Formula; Symmetry; System; measured; Theory; Remark; Result
NbV4Fe5; P4/mmm, #123; (1 1 0) facet, t_film = 7.9 Å; -; PBEsol; -; "electronic DOS in a window of about ±0.2 eV centered on the Fermi energy 0.815 states/eV per atom; maximum local spin moment 0.000 μ_B"
LaCuO3; Ama2, #40; (0 1 0) facet, t_film = 6.3 Å; -; vdW-DF3-opt1; doubtful: it includes the strain energy of another functional's geometry; surface energy 1.2 J/m^2
In4GaAl2As7; R3m, #160; point defect F(i) (q = 0), periodic cell with 42 atoms; -; HSE06; -; "calculated largest energy gap near the Fermi level 0.231 eV; calculated HOMO-LUMO gap 0.000 eV"
KCuH2; C2/m; -; -; PBEsol; -; "a 11.05 Å; lattice parameter b 4.617 Å; c 5.607 Å"
Ti2Rh; I4/mmm, #139; point defect Cu(Ti), site fraction 1/18; -; r2SCAN; -; substitutional energy 1.5 eV
HfRuGa; P-62m, #189; (10-10) facet, t_film = 6.1 Å; -; r2SCAN; -; "average nearest-neighbor distance ⟨dNN⟩ 2.589 Å; slab thickness between the outermost nuclei 4.597 Å; minimum nearest-neighbour distance 2.432 Å"
chalcopyrite zinc tin diarsenide; -; point defect Fe(Zn), site fraction 1/8; undoped ZnSnAs2 (I-42d): band gap 0.7 eV (polycrystal, thermal gap from Arrhenius slope of high-temperature conductivity); HSE06; -; "calculated largest energy gap near the Fermi level 0.651 eV; calculated HOMO-LUMO gap 0.651 eV; net spin magnetisation per cell 4 μ_B; maximum local spin moment 3.457 μ_B"
Mg3PdIn; -; (001)-cut slab, approximately 9 Å thick, indexed in the unit cell of the ordered structure; -; TM; -; vacuum work function 4.0 eV
Ag8Ga; I4/mmm, #139; -; -; HSE06; -; electronic DOS in a window of about ±0.2 eV centered on the Fermi energy 0.230 states/eV per atom
TiCl2 (titanium(II) chloride); C2/m, #12; isolated sheet, 2-layer; -; rev-vdW-DF2; -; ionization potential (IP) 4.8 eV
FePtNi2; I4/mmm; (100) surface, 7.3 Å film; -; HSE06; doubtful: the cells may be in different spin or electronic states, so their differences needn't come from the stated change; vacuum work function 4.3 eV
MoIr; P4/mmm; (110) surface, 5.8 Å film; -; r2SCAN; -; vacuum work function 4.7 eV
Cs2SiS3; C2/m, #12; point defect S(Si) (q = 0), 36-atom supercell, referenced to the pure elements; -; PET-OMat-S (machine-learned potential); -; ΔEf 3.7 eV
Cs2CaCl2I2; I4/mmm, #139; (1 0 0) facet, t_film = 8.1 Å; -; PBEsol+D3(BJ); -; ionization potential (IP) 4.8 eV
Hf2ZrSeTe5; P3m1, #156; point defect Y(Hf) (next to 3 Se and 3 Te), 25% Y doping; -; r2SCAN+D3(BJ); -; "a 3.963 Å; c 20.01 Å; average distance from the impurity site to the 6 nearest atoms 2.941 Å; ΔV_atom/V_atom 1.246 %"
SrCuIn3; I4mm, #107; (1 0 0) facet, t_film = 9.0 Å; -; PBEsol; doubtful; electronic DOS in a window of about ±0.2 eV centered on the Fermi energy 0.527 states/eV per atom
BaAuZn2Ga; Fmm2; -; -; r2SCAN+D4; -; electronic DOS in a window of about ±0.4 eV centered on the Fermi energy 0.464 states/eV per atom
Ti4Ru5Sn; P4/mmm, #123; -; -; PET-OMat-S (machine-learned potential); -; formation enthalpy -0.6 eV/atom
SbBrCl3; P1, #1; point defect Va(Cl) (q = 0) (site 4 of 6), periodic cell with 30 atoms; -; HSE06+D3(BJ); -; "calculated largest energy gap near the Fermi level 1.170 eV; calculated HOMO-LUMO gap 1.092 eV; net spin magnetisation per cell 1 μ_B; maximum local spin moment 0.302 μ_B"
SrAl2S4; Cccm; neutral Al vacancy, 28-atom cell; -; optPBE-vdW; -; "calculated largest energy gap near the Fermi level 1.541 eV; calculated HOMO-LUMO gap 0.000 eV"
Nb10Ge7; P-31m, #162; point defect Va(Ge) (q = 0) (6-fold site), periodic cell with 34 atoms; -; HSE06; -; electronic DOS in a window of about ±0.4 eV centered on the Fermi energy 0.478 states/eV per atom
Sn3Si5Ge8; R3m, #160; point defect Sb(Ge) (site 5 of 8), site fraction 1/24; -; r2SCAN+SOC; -; electronic DOS in a window of about ±0.4 eV centered on the Fermi energy 0.142 states/eV per atom
MgAl11N8As4; P3m1, #156; middle pair; -; r2SCAN; -; "a 6.690 Å; c 17.09 Å; d_min(Mg–Mg) 4.408 Å"
PtPd5As; P4/mmm, #123; point defect As(Pd) (q = 0) (12-fold site), periodic cell with 28 atoms; -; HSE06; -; electronic DOS in a window of about ±0.4 eV centered on the Fermi energy 0.412 states/eV per atom
Ca3SiS; Imma, #74; -; -; MACE-MPA-0+D3(BJ) (machine-learned potential); -; "modulus of rigidity (Hill average) 17.54 GPa; Young's modulus E in the Hill approximation 45.85 GPa; Hill-averaged Poisson ratio 0.307; longitudinal acoustic velocity (polycrystalline average) 5.334 km/s; polycrystalline transverse sound velocity 2.816 km/s; θD from the mean sound velocity 312.1 K"
MgC2 (magnesium dicarbide); P4_2/mnm, #136; point defect Cu(Mg), site fraction 1/16; -; r2SCAN; -; "net spin magnetisation per cell 1 μ_B; maximum local spin moment 0.535 μ_B"
MoIr2; I4_1/amd, #141; (1 0 1) facet, t_film = 7.6 Å; -; PBEsol; -; surface energy 3.6 J/m^2
Cu2GeSSe2; Cmc2_1, #36; (1 0 0) facet, t_film = 5.8 Å; -; HSE06; -; electron affinity (EA) 4.0 eV
Co3Ag2Cu2; I4mm, #107; (1 0 0) facet, t_film = 4.0 Å; -; PBEsol; -; "electronic DOS in a window of about ±0.2 eV centered on the Fermi energy 0.893 states/eV per atom; spin polarization ratio near the Fermi energy -59.69 %; maximum local spin moment 1.917 μ_B"
Zr2Pd3NiAl2; P3m1, #156; (11-20) facet, t_film = 4.2 Å; -; PBEsol; -; surface energy 1.9 J/m^2
Cr; Im-3m; neutral Cr interstitial, 32-atom cell, from the pure elements; -; PBEsol; -; ΔEf 6.5 eV
LaZn5Ga2; Immm, #71; (1 0 0) facet, t_film = 10.1 Å; -; r2SCAN; -; surface energy 1.1 J/m^2